Computed values

Task: estimate the GFN1-xTB (tight binding) result for trigonal Ga6PAs5 (P3m1, #156) (-2.4% isotropic strain within the (10-10) plane).
Answer: volume per atom 23.0 Å³/atom

Q: What does PET-MAD-S 1.6 (machine-learned potential) give for tetragonal InGaAl2N4 (I-4, #82) (under an applied pressure of 10 GPa)?
A: The volume per atom is 11.2 Å³/atom.

Q: What does SevenNet-0 (machine-learned potential) give for cubic Pb2ZrNbO6 (Fm-3m, #225)?
A: The volume per atom is 14.4 Å³/atom.

Q: What does PBE+D3(BJ) give for monoclinic WReS4 (Pm, #6)?
A: The volume per atom is 17.7 Å³/atom.

Q: What does PBE give for α-quartz germanium(IV) oxide (P3_121, #152)?
A: The volume per atom is 14.4 Å³/atom.
Experimentally, it has a volume of 13.54 Å³/atom (298 K, diffraction).

Q: What does PBE+D3(BJ) give for orthorhombic AlB5N6 (Amm2, #38) (under an applied pressure of 1.5 GPa)?
A: The volume per atom is 9.4 Å³/atom.

Task: estimate the PBEsol result for tetragonal Hf5Nb3C8 (P4/mmm, #123) (-0.75% isotropic strain within the (100) plane).
Answer: volume per atom 11.6 Å³/atom

Q: What does PBE give for tetragonal lead zirconate titanate 50/50 (I4/m, #87)?
A: The volume per atom is 13.5 Å³/atom.

Task: estimate the SevenNet-l3i5 (machine-learned potential) result for orthorhombic Co4Pd (Cmcm, #63) ([100] axis strained uniaxially by +3%).
Answer: volume per atom 12.1 Å³/atom

Task: estimate the PBEsol result for CdZnTe2 (P3m1) (+1.5% uniaxial strain along [11-20]).
Answer: volume per atom 30.9 Å³/atom

Q: What does PBE give for anatase-type zirconium(IV) oxide (I4_1/amd, #141) ([001] axis strained uniaxially by -0.5%)?
A: The volume per atom is 14.6 Å³/atom.
Measurements on unstrained ZrO2 (P21/c) find a volume of 11.88 Å³/atom (diffraction).

Q: What does LDA give for RbKPb2Cl6 (P4/mmm)?
A: The volume per atom is 33.2 Å³/atom.